Simulation summary

MnCr2S4 (Fd-3m), neutral Cr vacancy, 28-atom cell by DFT (PBEsol) (remark: doubtful: the moment doesn't fit the electron count, so bands are partly filled on this k-mesh) => total magnetization of the cell 2.158 μB, largest local magnetic moment (spin contribution) 3.713 μB
TaNbC2 (P3m1), Ti substituting for Ta (site 1 of 3), 1 in 12 by PET-OMAD-S (machine-learned potential) => energy of substitution -0.9 eV
In₆P₃As₂Sb (No. 156), sulfur replacing arsenic (S_As) (site 2 of 2), 1 in every 6 substituted by DFT (PBEsol) (remark: doubtful) => energy of substitution -0.2 eV
ordered LiCl₀.₇₅Br₀.₂₅ (No. 65) by HSE06@PBE => theoretical max. energy gap near EF 6.566 eV, theoretical energy separation between the highest filled and lowest empty states 6.566 eV
AgHf2N3 (R-3m) by DFT (PBEsol) => single-crystal elastic constant C33 385.2 GPa, single-crystal elastic constant C44 17.74 GPa, Poisson's ratio νH in the Hill approximation 0.375
C2AsPTe, sheet by DFT (PBEsol) => average nearest-neighbour interatomic distance 1.987 Å, thickness d from the bottommost to the topmost atom 6.573 Å, a 3.057 Å, lattice constant b 5.301 Å, average distance d_avg from As to the 3 nearest atoms 2.023 Å, average distance d_avg from P to the 3 nearest atoms 1.866 Å
Al (Fm-3m) by MS2 => V/N 16 Å³ per atom [expt.: volume 16.41 Å³/atom (diffraction)]
beta-Si3N4 (P63/m) by r2SCAN+D3(BJ) => V/N 10 Å³ per atom [expt.: volume 10.40 Å³/atom (295 K, diffraction)]
Ca2SeTe (R-3m), (11-20) surface, 8.7 Å film by HSE06 hybrid DFT => ionization potential 5.0 eV
ordered ZrS₁.₅Se₀.₅ (No. 156), iodine replacing sulfur (I_S) (site 1 of 3), 1 in every 12 substituted by PET-OMat-S+D3(BJ) (machine-learned potential) => energy of substitution 0.4 eV
Ge2NBr (Pmn21), sheet, 1 layer by DFT-LDA => cleavage energy Ecl 0.2 J m⁻²
B₂NP (112̄0) surface (No. 160), 5.8 Å thick by DFT (PBEsol) => ionization potential 5.4 eV
ScInN2 (I41/amd), (001) surface, 4.5 Å film by DFT-LDA (remark: doubtful: it includes the strain energy of another functional's geometry) => specific surface energy 1.2 J m⁻²
ordered Sn₁.₅Ge₁.₅H, two-dimensional (2D) nanosheet, F substitution at the outermost H sites by DFT (PBEsol) (remark: doubtful: the gap is so narrow that the bands may be crossed or inverted) => theoretical Eg (direct) 0.174 eV
NaBi, (110) film, about 14 Å thick ({100} on the underlying cubic axes), with K for the outermost Na by WC (remark: doubtful) => electronic DOS in a window of about ±0.2 eV centered on the Fermi energy 0.478 states/eV per atom
ZrOs (Pm-3m), (110) surface, 13.9 Å film by DFT-LDA (remark: doubtful: it includes the strain energy of another functional's geometry) => specific surface energy 2.7 J m⁻²